Simulation summary

| formula | symmetry | system | theory | remark | formation energy [eV per atom] | measured |
|---|---|---|---|---|---|---|
| monoclinic NbTaO₅ | P2/m | - | r2SCAN | - | -2.97 | - |
| montroydite (HgO) | - | - | LDA | doubtful: it includes the strain energy of another functional's geometry | -0.52 | formation enthalpy -90.7 kJ/mol (red, orthorhombic, 298 K) |
| orthorhombic VNb₃O₈ | Cmmm | - | PBE | - | -2.56 | - |
| In2AlPSb2 | P3m1 | - | PET-OMAD-S (machine-learned potential) | - | -0.10 | - |
| monoclinic ZnCu₂MgO₄ | Pm | - | PBEsol | - | -1.24 | - |
| Hg2HfSe4 | I-4 | - | RPBE | - | -0.64 | - |
| tetragonal AlMnLa₂O₆ | P4/mmm | - | r2SCAN | doubtful: it includes the strain energy of another functional's geometry | -3.27 | - |
| CdZnS2 | P3m1 | - | PBEsol+D3(BJ) | - | -0.74 | - |
| W2CSi | P-6m2 | - | PBEsol | - | -0.06 | - |
| triclinic Mo₂NiAg₂O₈ | P1̄ | - | PBE+U | - | -1.50 | - |
| cubic Pb2ScTaO6 | Fm-3m | - | SevenNet-l3i5 (machine-learned potential) | - | -2.35 | - |
| trigonal AlGaN₂ | P3m1 | P3m1 atomic arrangement with 38% mixed pairs | RPBE+D3 | doubtful: it includes the strain energy of another functional's geometry | -0.82 | - |
| ZrTiN2 | P4/mmm | - | PET-MAD-S 1.6 (machine-learned potential) | - | -1.91 | - |
| Ho3Ag3Mn2S8 | P-4 | - | PBE | - | -1.28 | - |
| orthorhombic MoWSe₆ | Cmmm | - | r2SCAN | doubtful: it includes the strain energy of another functional's geometry | 0.12 | - |
| orthorhombic Fe₂Dy₅B₇ | Cmmm | - | PBE | - | -0.10 | - |
| trigonal Sn₆S₅Se | P3̄m1 | - | LDA | - | -0.47 | - |
| monoclinic Zr₂GeSi₃ | C2 | - | MS2 | doubtful: it includes the strain energy of another functional's geometry | -0.51 | - |
| In4AlSb5 | R3m | - | rSCAN | doubtful: it includes the strain energy of another functional's geometry | -0.23 | - |
| orthorhombic Hf₂ZrPb₃O₉ | Cmmm | - | r2SCAN | doubtful | -2.70 | - |
| tetragonal BiTaK₂O₆ | P4/mmm | - | PBEsol | - | -1.95 | - |
| Al₂SeS | - | sheet | PET-OMat-S+D3(BJ) (machine-learned potential) | - | -0.72 | - |
| monoclinic MoTa₃Hf₂C₆ | Cm | - | MACE-MPA-0 (machine-learned potential) | - | -0.69 | - |
| tetragonal Al₅CuTaW | P4/mmm | - | PBE | - | -0.15 | - |
| hexagonal AlHf₄N₃ | P6₃/mmc | - | PBE | doubtful: it includes the strain energy of another functional's geometry | -1.53 | - |
| hexagonal Ga₂AsCl | P6̄m2 | - | rev-vdW-DF2 | - | -0.26 | - |
| tetragonal Ni₂AsCl | P4mm | - | LDA | doubtful: it includes the strain energy of another functional's geometry | -0.15 | - |
| MgIrP2 | R3m | - | LDA | doubtful: it includes the strain energy of another functional's geometry | -0.14 | - |
| orthorhombic Zr₂SrPbO₆ | Cmmm | - | MS2 | doubtful: it includes the strain energy of another functional's geometry | -3.04 | - |
| trigonal Ga₈Te₃Se₃S₂ | P3m1 | - | MACE-MPA-0+D3(BJ) (machine-learned potential) | - | -0.49 | - |
| stannite SnZnCu₂S₄ | - | - | r2SCAN | - | -0.58 | SnZnCu2S4 (I-4): formation enthalpy -467.6 kJ/mol, or -0.6058 eV/atom |
| monoclinic SiGe₅N₈ | Pm | - | PET-OMAD-S (machine-learned potential) | - | -0.37 | - |